DFT results

As measured, GaSe (phase not stated) has an ionisation energy of 5.4 eV. According to revPBE+D3(BJ), a sheet of delta-GaSe in P6<sub>3</sub>mc, hexagonal (1 layer) has an ionization potential of 5.66 eV.

According to PW91, a (0001)-oriented surface of alpha-Ga<sub>2</sub>O<sub>3</sub> (6.8 Å film) has an ionization potential of 7.18 eV.

At the DFT-PBE level, a (010)-oriented surface of ordered Cs<sub>0.5</sub>Rb<sub>0.5</sub>AuSe in Amm2, orthorhombic (10.8 Å film) shows an ionization potential of 4.03 eV.

At the hybrid DFT (HSE06) level, the (11-20) surface of PbSnSSe in R3m (6.3 Å film) shows an ionization potential of 4.43 eV.

At the DFT (r2SCAN) level, a (11-20)-oriented surface of A-type La<sub>2</sub>O<sub>3</sub> (9.8 Å film) shows an ionization potential of 4.01 eV.

According to DFT (LDA), a (0001)-oriented surface of beta-Si<sub>3</sub>N<sub>4</sub> in P6<sub>3</sub>/m, hexagonal (4.3 Å film) has an ionization potential of 6.05 eV.

Experiment gives InCuSe2 (I-42d) an ionisation energy of 5.65 eV (single crystal, (011) face, photoelectron spectroscopy). At the hybrid DFT (HSE06) level, a (110)-oriented surface of chalcopyrite InCuSe<sub>2</sub> in I-42d, tetragonal (6.1 Å film) shows an ionization potential of 5.84 eV.

At the DFT-PBEsol level, the (001) surface of NiNbO4 in P2/c (9.9 Å film) shows an ionization potential of 7.01 eV.

According to DFT-PBEsol, a (100)-oriented surface of AlB<sub>2</sub>N<sub>3</sub> in I-4m2, tetragonal (6.8 Å film) has an ionization potential of 5.38 eV.

At the PBE+D3(BJ) level, a sheet of SnSSe in Cm (2 layers) (remark: doubtful) shows an ionization potential of 6.04 eV.

According to DFT (r2SCAN), a (001)-oriented surface of scheelite-type ReAgO<sub>4</sub> (5.8 Å film) has an ionization potential of 7.33 eV.

At the DFT-PBEsol level, a (100)-oriented surface of Si<sub>3</sub>Ge<sub>2</sub>Sn in Imm2, orthorhombic (6.1 Å film, hydrogen-capped) shows an ionization potential of 4.59 eV.

According to DFT (r2SCAN), a (100)-oriented surface of VNbBi<sub>2</sub>O<sub>8</sub> in I-4m2, tetragonal (11.1 Å film) has an ionization potential of 7.52 eV.

According to DFT-PBEsol, the (110) surface of Na3Li3Cl4I2 in P2/m (3.5 Å film) has an ionization potential of 6.25 eV.

When GaN (P63mc) is measured, the ionisation energy is 7.5 eV (p-type; sum of electron affinity and band gap). According to DFT (LDA), the (10-10) surface of wurtzite GaN in P63mc (8.3 Å film) has an ionization potential of 6.03 eV.

At the WC level, a (010)-oriented surface of ordered Sc<sub>0.5</sub>In<sub>0.5</sub>N in C2/m, monoclinic (6.4 Å film) shows an ionization potential of 4.14 eV.

According to PBEsol+D3, the (11-20) surface of InGaS3 in R3c (9.5 Å film) has an ionization potential of 6.32 eV.

According to DFT-PBEsol, a (010)-oriented surface of SnHfO<sub>4</sub> in Cmmm, orthorhombic (13.6 Å film) has an ionization potential of 7.36 eV.

At the HSE06@PBE level, a sheet of Ga<sub>5</sub>InTe<sub>6</sub> in Cm, monoclinic (2 layers) shows an ionization potential of 5.25 eV.

According to DFT (r2SCAN), a (001)-oriented surface of ordered Si<sub>0.5</sub>Sn<sub>0.5</sub> in Pmma, orthorhombic (12.2 Å film, hydrogen-capped) has an ionization potential of 4.58 eV.

According to DFT-PBEsol, a (11-20)-oriented surface of AlGa<sub>2</sub>As<sub>3</sub> in P3m1, trigonal (8.0 Å film) has an ionization potential of 5.13 eV.

Experimentally, CdF2 (Fm-3m) has an ionisation energy of 11.7 eV (photoemission threshold, Ar-sputtered and annealed surface, UPS). According to optB86b-vdW, a (110)-oriented surface of fluorite CdF<sub>2</sub> in Fm-3m, cubic (5.6 Å film) has an ionization potential of 7.20 eV.

At the PBE+D3 level, a sheet of tetragonal BiOI in P4/nmm (3 layers) shows an ionization potential of 6.28 eV.

At the WC level, a (11-20)-oriented surface of CrCdSe<sub>2</sub> in R3m, rhombohedral (4.2 Å film) shows an ionization potential of 4.19 eV.

As measured, Bi2Te3 (R-3m) has an ionisation energy of 5.3 eV (photoemission threshold). At the HSEsol level, a sheet of Bi<sub>2</sub>Te<sub>3</sub> in R-3m, rhombohedral (1 layer) shows an ionization potential of 5.79 eV.

At the PBE+D3(BJ) level, a sheet of ordered SnS<sub>1.5</sub>Se<sub>0.5</sub> in Pm, monoclinic (2 layers) (remark: doubtful) shows an ionization potential of 6.11 eV.

According to r2SCAN+rVV10, a sheet of ordered BiSbSe<sub>0.5</sub>Te<sub>2.5</sub> in C2/m, monoclinic (2 layers) has an ionization potential of 5.14 eV.

Experiment gives MoS2 (2H monolayer, P63/mmc) an ionisation energy of 6.02 eV (monolayer, UPS). According to r2SCAN+rVV10, a sheet of 3R-MoS<sub>2</sub> (2 layers) (remark: doubtful) has an ionization potential of 5.62 eV.

According to BLYP, a (11-20)-oriented surface of ordered In<sub>0.5</sub>Ga<sub>0.5</sub>As in P3m1, trigonal (6.2 Å film) has an ionization potential of 4.89 eV.

At the revPBE+D3(BJ) level, the (11-20) surface of Al2NP in P3m1 (10.5 Å film) shows an ionization potential of 5.03 eV.

According to PW91, a (010)-oriented surface of beta-LiAsSe<sub>2</sub> (13.5 Å film) has an ionization potential of 5.16 eV.

According to DFT-PBEsol, the (110) surface of zinc-blende AlP in F-43m (3.9 Å film) has an ionization potential of 6.06 eV.